DFT results

According to r²SCAN, ZrWIr6 (space group P4/mmm) has a density of 19.81 g/cm³, a mean distance to the nearest neighbour of 2.718 Å, a lattice constant a of 5.541 Å, a lattice constant c of 3.900 Å and a mean distance from the Zr site to its 12 nearest neighbours of 2.796 Å.

At the HSE06 level, BaS2 (space group Immm) (remark: without LO-TO splitting) shows a highest zone-center phonon of 503 cm⁻¹. Measurements on BaS2 (C2/c) find a highest zone-centre phonon of 474 cm⁻¹ (nanostructure, Raman).

According to PBEsol, tetragonal BaSrSn (space group P4/nmm, #129) has a volume of 40.6 Å³ per atom.

According to LDA, orthorhombic Mg$_2$Cd$_2$SeTe$_3$ (space group Fmm2, #42) has a hole mass (harmonic mean over directions) of 0.261 m_e.